DFT results

* Sn2TiO4 (P4_2/mbc): mBEEF calculated widest gap near the Fermi level 1.251 eV, calculated gap between filled and empty levels 1.251 eV [experimental value: band gap 1.5 eV (powder, surface photovoltage spectroscopy)]
* calcia, point defect Mn_{Ca}, substituted fraction x = 1/16: r2SCAN calculated widest gap near the Fermi level 2.685 eV, calculated gap between filled and empty levels 2.685 eV [experimental value: undoped CaO (rocksalt, Fm-3m): band gap 6.9 eV]
* BaTiO3 (Amm2): HSE12 calculated widest gap near the Fermi level 4.314 eV, calculated gap between filled and empty levels 4.314 eV [experimental value: BaTiO3 (tetragonal, P4mm): band gap 3.2 eV]
* γ-TaNO, point defect Pb_{Ta} (next to 4 N and 2 O), substituted fraction x = 1/16: r²SCANh calculated widest gap near the Fermi level 1.561 eV, calculated gap between filled and empty levels 1.561 eV, net spin moment of the cell 1 μB, largest spin moment on one atom 0.651 μB [experimental value: undoped TaNO (C2/m): optical gap 2.15 eV (roughly, at an unstated temperature)]
* Li2CaHfF8 (I-4), O substituting for F (next to 1 Hf and 1 Li), 1 in 32: PBE0 (remark: doubtful) calculated widest gap near the Fermi level 4.835 eV
* B6N5P (Pmm2): rev-vdW-DF2 calculated widest gap near the Fermi level 0.456 eV, calculated gap between filled and empty levels 0.456 eV
* In6GaP4As3 (Cm), point defect Vac_{As}⁰ (next to 1 Ga and 3 In), cell size N_atoms = 42: r²SCAN+D3(BJ) (remark: doubtful: the moment doesn't fit the electron count, so bands are partly filled on this k-mesh) calculated widest gap near the Fermi level 0.412 eV, calculated gap between filled and empty levels 0.000 eV
* Mg3Cd3S4Te2 (P3m1), point defect Br_{Te} (next to 3 Cd and 1 Mg), substituted fraction x = 1/8: PBEsol calculated widest gap near the Fermi level 0.437 eV, calculated gap between filled and empty levels 0.000 eV
* NiAs-type magnesium telluride, point defect P_{Mg}, substituted fraction x = 1/24: HSE06 calculated widest gap near the Fermi level 1.715 eV, calculated gap between filled and empty levels 0.000 eV [experimental value: undoped MgTe (phase not stated): band gap 3.5 eV (approximate value)]
* Sr2ScRuO6 (C2/m), neutral Sc-on-Sr antisite, 30-atom cell: HSE06 (remark: not the ground state; doubtful) calculated widest gap near the Fermi level 1.085 eV
* Al3N2P (Cm), point defect Vac_{Al}⁰ (site 2 of 6), cell size N_atoms = 36: LDA calculated widest gap near the Fermi level 0.528 eV, calculated gap between filled and empty levels 0.000 eV
* lithium zinc germanate (Pmn2_1): TASK calculated widest gap near the Fermi level 5.053 eV, calculated gap between filled and empty levels 5.053 eV
* MgSn2O3 (Pmmn): sX-LDA calculated widest gap near the Fermi level 1.150 eV, calculated gap between filled and empty levels 1.150 eV
* FrMnF3 (Pm-3m): r²SCAN0 calculated widest gap near the Fermi level 7.270 eV, calculated gap between filled and empty levels 7.270 eV, largest spin moment on one atom 4.527 μB
* magnesium chromate (C2/m): HSE03 calculated widest gap near the Fermi level 3.669 eV, calculated gap between filled and empty levels 3.669 eV
* Cd2HgSSe2 (P3m1): HISS calculated widest gap near the Fermi level 1.251 eV, calculated gap between filled and empty levels 1.251 eV